Calculated properties

Calculations on MoSI (P-1, No. 2) with r²SCAN+rVV10 yield a ΔHf of -0.59 eV atom⁻¹.

Calculations on Ni(NH3)2Br2 (Cm, No. 8) with r²SCAN+rVV10 yield a volume per atom of 12.1 Å³/atom.

Calculations on CuZrF6 (P-1, No. 2) with DFT-r2SCAN (remark: the magnetic order is undecided) yield a magnetic moment per atom of 0.12 Bohr magnetons per atom.

Measurements on TlBr (Pm-3m) find a formation enthalpy of -41.5 kcal/mol (298 K). With r²SCAN+rVV10, we obtain for TlI-type TlBr a ΔHf of -0.94 eV atom⁻¹.

Calculations on LuSeF (P6_3/mmc, No. 194) with DFT-HSE06 yield a computed direct gap Eg^dir of 3.77 eV.

Calculations on Mn7O8 (C2) with r²SCAN+U yield a density of 4.36 g cm⁻³ and an energy relative to the most stable decomposition products of 184 meV/atom.

With DFT-r2SCAN, we obtain for Rb2Mn3O4 (C2/c, No. 15) a volume per atom of 15.8 Å³/atom.

With DFT-r2SCAN, we obtain for Y5Ni4 (Immm, No. 71) a ΔHf of -0.32 eV atom⁻¹.

With DFT-r2SCAN, we obtain for anti-K2NiF4-type Ca4Sb2O a shear elastic modulus of 37 GPa and an elastic modulus of 90 GPa.

In the lab, Mn2VAl (Fm-3m) shows a saturation moment per atom of 0.485 μB (full Heusler, 5 K, magnetisation). With DFT-PBE, we obtain for Heusler Mn2VAl (Fm-3m, No. 225) a magnetic moment per atom of 0.50 Bohr magnetons per atom.

Calculations on SrSeO4 (P21/c) with DFT-r2SCAN yield an ε∞ (r2SCAN) of 2.85.

With DFT-r2SCAN, we obtain for Tc2OsC (P-3m1, No. 164) a ΔHf of -0.06 eV atom⁻¹.